## Cd$_2$MgS$_3$ (space group P6$_3$mc, No. 186), at 3 GPa
PBE results
cell volume per atom: 23.9 Å^3/atom

## Cd3HgSTe3 (space group Pm)
Stillinger-Weber (force field) results
cell volume per atom: 31.5 Å^3/atom

## O$_2$SnZn (space group C2/m, No. 12)
rev-vdW-DF2 results
cell volume per atom: 15.4 Å^3/atom

## Ba3HfNb2O9 (space group P4/mmm)
MACE-MPA-0 (machine-learned potential) results
cell volume per atom: 14.5 Å^3/atom

## ordered PbTe$_{0.5}$S$_{0.5}$ (space group R$\bar{3}$m, No. 166)
PET-OMat-S (machine-learned potential) results
cell volume per atom: 31.0 Å^3/atom

## Ba$_4$SbScSe$_{10}$Y$_2$ (space group Cm, No. 8)
PBEsol results
cell volume per atom: 28.9 Å^3/atom

## SnGeSe2 (space group Pmn21), +1.6% biaxial strain in the (010) plane
rev-vdW-DF2 results
cell volume per atom: 25.9 Å^3/atom

## ZrSiTe (space group P4/nmm)
LDA results
cell volume per atom: 20.8 Å^3/atom
measured: volume = 21.58 Å³/atom (diffraction)